First-principles data

spinel CdMn$_{2}$O$_{4}$ was studied in DFT (PBE), where its density equals 5.52 g cm⁻³, its decomposition energy (negative if stable) equals -7 meV atom⁻¹ and its E$_{coh}$ per atom equals 4.51 eV/atom.
Measurements on Cu1 F4 K2 (I4/mmm) find a volume of 15.64 Å³/atom (diffraction). Within r2SCAN meta-GGA, Cu1 F4 K2 (I4/mmm, No. 139) is found to have a V/N of 15 Å3/atom.
Zr2WNiSi2 (P-62m) was studied in r2SCAN meta-GGA, where its formation enthalpy equals -0.7 eV/atom.
Cs2 S4 Zn3 (P2/c, No. 13) was studied in HSE06 hybrid DFT, where its formation enthalpy equals -1.1 eV/atom.
Within r²SCAN+U, Cr1 Er1 O6 Te1 (P-31c, No. 163) (remark: 4f moments left out) is found to have a total magnetic moment per atom of 0.0 μB/atom.
Within DFT (PBEsol), Be6 Cu1 Mn2 (P-3m1, No. 164) is found to have a formation enthalpy of -0.1 eV/atom.
Within r²SCAN+rVV10, Br3 Cr1 In1 (P2$_{1}$/c, No. 14) is found to have a total magnetic moment per atom of 0.0 μB/atom.
Within DFT (PBE), Ag1 La1 Sn1 (P6$_{3}$mc, No. 186) is found to have a total magnetic moment per atom of 0.0 μB/atom.
ScTi2AlC4 (Immm) was studied in r2SCAN meta-GGA, where its theoretical bandgap equals 0.0 eV.
Within r2SCAN meta-GGA, Eu1 Ru2 (Fd-3m, No. 227) is found to have a largest atom-resolved magnetic moment of 6.73 μ_B, a magnetisation μ$_{0M}$ of 1.01 T and a magnitude of the spin polarization at the Fermi level of 18 %.
Cs2 K1 P1 (P6$_{3}$/mmc, No. 194) was studied in r2SCAN meta-GGA, where its r2SCAN electronic dielectric constant equals 6.60.
Within r2SCAN meta-GGA, Br4 S2 Ti3 (Cm, No. 8) is found to have a theoretical smallest direct gap of 0.61 eV.
kieserite-type MgSeO4·H2O (C2/c) was studied in r²SCAN+rVV10, where its V/N equals 11 Å3/atom.
Pd2 Sb1 Sc1 (Fm-3m, No. 225) was studied in r²SCAN+rVV10, where its formation enthalpy equals -0.9 eV/atom.
Within r²SCAN+rVV10, Cr1 F6 W1 (R-3, No. 148) is found to have a density of 5.93 g cm⁻³, a decomposition energy (negative if stable) of 150 meV atom⁻¹ and an E$_{coh}$ per atom of 4.87 eV/atom.
Li1 S2 Sc1 (I4$_{1}$/amd, No. 141) was studied in r²SCANh, where its formation enthalpy equals -2.0 eV/atom.
ordered Sc$_{0.5}$Al$_{0.5}$N (R-3m, No. 166) was studied in r2SCAN meta-GGA, where its theoretical bandgap equals 0.0 eV.
Within r²SCAN+rVV10, BaMn(CO3)2 (P63/m) is found to have a formation enthalpy of -2.1 eV/atom.
Ag1 Al1 C6 Rb2 (Pmm2, No. 25) was studied in r2SCAN meta-GGA, where its theoretical bandgap equals 3.1 eV.
Within r2SCAN meta-GGA, Cl12 Mn7 (P1, No. 1) is found to have a theoretical bandgap of 1.7 eV.
YOs2Si2 (I4/mmm) was studied in DFT (PBE), where its density equals 10.35 g cm⁻³, its decomposition energy (negative if stable) equals -77 meV atom⁻¹, its E$_{coh}$ per atom equals 6.74 eV/atom and its density of states at the Fermi level equals 0.56 per eV per atom.
Within r²SCAN+rVV10, H1 Na1 S2 V2 (P4/mmm, No. 123) is found to have a largest atom-resolved magnetic moment of 1.53 μ_B, a magnetisation μ$_{0M}$ of 0.00 T and a FM stabilisation energy against the most favourable competing order of -362.9 meV per magnetic atom.
Al1 Pd6 Sc1 (Fm-3m, No. 225) was studied in r2SCAN meta-GGA, where its shear modulus μ equals 56 GPa and its Young's modulus of elasticity equals 151 GPa.
When As1 H2 K1 O4 (I-42d) is measured, the density is 2.867 g/cm³ (specific gravity). Within HSE06 hybrid DFT, As1 H2 K1 O4 (I-42d, No. 122) is found to have a theoretical smallest direct gap of 6.35 eV, a density of 2.83 g cm⁻³ and a decomposition energy (negative if stable) of 14 meV atom⁻¹.
Within PBE0, SrPb3F8 (I4/mmm) is found to have a theoretical bandgap of 6.7 eV.
Si8 Y3 Zr7 (P1, No. 1) was studied in r2SCAN meta-GGA, where its formation enthalpy equals -0.9 eV/atom.
Ti3Se3SCl4 (P1) was studied in HSEsol, where its V/N equals 24 Å3/atom.
Al1 As2 Au1 Cs2 (P4$_{2}$/m, No. 84) was studied in r2SCAN meta-GGA, where its formation enthalpy equals -0.7 eV/atom.
Within r2SCAN meta-GGA, C1 O1 Ti2 (R-3m, No. 166) is found to have a density of 5.14 g cm⁻³, an E$_{coh}$ per atom of 6.91 eV/atom and a density of states at the Fermi level of 0.411 per eV per atom.
When BaNb2O6 (C2221) is measured, the band gap is 3.84 eV (powder, diffuse reflectance). When BaNb2O6 (orthorhombic) is measured, the density is 5.44 g/cm³ (298 K). Within HSE06 hybrid DFT, BaNb2O6 (Pbam) is found to have a theoretical smallest direct gap of 4.71 eV, a density of 5.60 g cm⁻³ and a decomposition energy (negative if stable) of -52 meV atom⁻¹.
In the lab, BaF2 (Fm-3m) shows a smallest direct gap of 11.0 eV (fluorite, single crystal, Γ15-Γ1 interband transition, above exciton peak, reflection spectra). frankdicksonite (BaF$_{2}$) (start: HSE06) was studied in G0W0 from HSE06, where its minimum direct G0W0 band gap (HSE06 starting point) equals 11.16 eV and its E$_{g}$^dir − E$_{g}$ (HSE06+G0W0) equals 0.12 eV.
Within r2SCAN meta-GGA, Ca1 Li1 Sb1 (P6$_{3}$mc, No. 186) is found to have a V/N of 25 Å3/atom.